Calculated properties

BaMg2 [C2/c] by PET-MAD-S 1.6 (machine-learned potential) => atomic volume 36.4 Å^3/atom [lab value: BaMg2 (P63/mmc): volume 34.16 Å³/atom (diffraction)]
LiScPb2O6 [P-31m] by MACE-MPA-0 (machine-learned potential) => atomic volume 13.1 Å^3/atom
CsSrBi [P4/nmm] by DFT-PBEsol => atomic volume 48.4 Å^3/atom
BaCeFe2O6 [P4/mmm] by DFT-PBEsol (remark: doubtful) => atomic volume 11.1 Å^3/atom
ZrW2S8 [P-3m1] by r²SCAN+D3(BJ) => atomic volume 25.4 Å^3/atom
PuSn3 [Pm-3m] by MACE-MPA-0 (machine-learned potential) (remark: not the ground state) => atomic volume 25.6 Å^3/atom [lab value: volume 24.81 Å³/atom (diffraction)]
Zr2O [P42/mnm] by DFT-PBEsol => atomic volume 15.6 Å^3/atom
TiSTe [P3m1] by r²SCAN+rVV10 => atomic volume 23.7 Å^3/atom
Fe3Pt [P2/m] by rev-vdW-DF2 => atomic volume 12.8 Å^3/atom [lab value: Fe3Pt (Pm-3m): volume 12.97 Å³/atom (diffraction)]
C4Br4S3 [P-1], -1.5% biaxial strain parallel to (010) by r²SCAN+D3(BJ) => atomic volume 22.5 Å^3/atom
C14H14Cl2N2OZn [P-1] by HSE06+D3 => atomic volume 10.8 Å^3/atom [lab value: volume 11.29 Å³/atom (293 K, diffraction)]
NbV4Rh5 [P4/mmm], [100] axis strained uniaxially by -1.2% by DFT-r2SCAN => atomic volume 13.8 Å^3/atom
Hf4SnS4Se6 [P3m1], [1-100] axis strained uniaxially by +2% by r²SCAN+rVV10 => atomic volume 24.6 Å^3/atom
BaSnF6 [Fm-3m], -0.8% biaxial strain parallel to (111) by DFT-r2SCAN => atomic volume 23.6 Å^3/atom
SrMnSO6 [P312] by DFT-HSE06 => atomic volume 11.6 Å^3/atom
Ta3V2CN4 [P3m1] by PET-OMat-S (machine-learned potential) => atomic volume 10.2 Å^3/atom
AgZn5 [P4/mmm] by DFT-HSE06 => atomic volume 15.4 Å^3/atom
Zr2CoAs2 [P63/mmc] by MS-PBEl => atomic volume 17.3 Å^3/atom
Pd3Ni13 [P-6m2], pressurized to 10 GPa by PET-OMat-S (machine-learned potential) => atomic volume 11.2 Å^3/atom
Cs2Ca2H2Cl3F [Cmme] by DFT-HSE06 => atomic volume 26.1 Å^3/atom
W2SSe3 [P3m1] by DFT (LDA) => atomic volume 18.9 Å^3/atom
Hf2GaC [R3m] by PET-OMat-S (machine-learned potential) => atomic volume 16.5 Å^3/atom
TaHf6 [I4/mmm] by DFT-HSE06 => atomic volume 22.3 Å^3/atom
Ti5Al11 [P4mm] by MACE-MPA-0 (machine-learned potential) => atomic volume 15.7 Å^3/atom
TaNb2Mo8 [C2/m] by DFT-r2SCAN => atomic volume 16.2 Å^3/atom
Ir2Ni4In2C [P4/mmm] by DFT-r2SCAN => atomic volume 12.9 Å^3/atom
LaPd3Ni2 [P6/mmm] by N12 => atomic volume 16.5 Å^3/atom
Ni2Se3 [R-3], -1% biaxial strain in the (0001) plane by DFT-r2SCAN => atomic volume 17.2 Å^3/atom
Ag4Pt4Bi [I4/mmm] by DFT-PBEsol => atomic volume 16.8 Å^3/atom
Mn3Co4Ga [P4/mmm] by SevenNet-l3i5 (machine-learned potential) => atomic volume 11.6 Å^3/atom
Nb3Ti2Mo2 [R-3m] by PET-OMAD-S (machine-learned potential) => atomic volume 16.4 Å^3/atom
SiSn [P4122] by DFT-HSE06 => atomic volume 26.8 Å^3/atom